Simulation summary

We ran GGA-PBE on MgTaOs₂C₄ (P4mm, No. 99) and found that its electronic density of states near the Fermi level (within about 0.2 eV) is 0.300 states/eV per atom. We ran rSCAN on ZrSiGe₂ (Pmm2, No. 25) and found that its computed VBM–CBM gap is 0.00 eV. We ran LDA on ScB₅N₆ (Amm2, No. 38) (lattice parameters set to AlB₅N₆ values) and found that its computed Eg^dir is 0.955 eV. When Gd₂Au₂GaP (P6̄m2, No. 187) (under an applied pressure of 6 GPa) is calculated with GGA-PBEsol, the V/N is 19.3 A^3/atom. We ran PET-MAD-S 1.6 (machine-learned potential) on MgPbPAs (R3m) and found that its incompressibility is 47 GPa. When wurtzite gallium monophosphide (P6₃mc, No. 186) is calculated with PBE+D4, the V/N is 20.0 A^3/atom. Experimentally, GaP (F-43m) has a volume of 20.24 Å³/atom (diffraction). When Re₃B (Cmcm, No. 63) (+3% strain applied along the [010] axis) is calculated with PET-OMat-S (machine-learned potential), the E_strain is 10.35 meV/atom and the uniaxial stress (+ tensile, − compressive) is 8.947 GPa. We ran HSE06@PBE on 6H-SiC (P63mc) (+0.5% uniaxial strain along [11-20]) and found that its computed Eg^dir is 4.149 eV. In the lab, unstrained SiC (3C, F-43m) shows a smallest direct gap of 6.0 eV (298 K). We ran PBE+D3(BJ) on InSbSe2Te (R3m) (on the lattice of BiSbSe2Te) (remark: without LO-TO splitting) and found that its ω_max(Γ) is 182 1/cm. We ran PET-OMAD-S+D3(BJ) (machine-learned potential) on ZrS₂ (zirconium disulphide) (P4₂/nmc, No. 137) and found that its V/N is 19.4 A^3/atom. We ran LAK on Co₃NiCu₃Hg (P6̄m2, No. 187) (remark: doubtful: it includes the strain energy of another functional's geometry) and found that its ΔHf is 0.39 eV/atom. We ran LDA on Ge₂Ga₂S₅ (P3̄m1, No. 164) (remark: doubtful: it includes the strain energy of another functional's geometry) and found that its ΔHf is -0.52 eV/atom.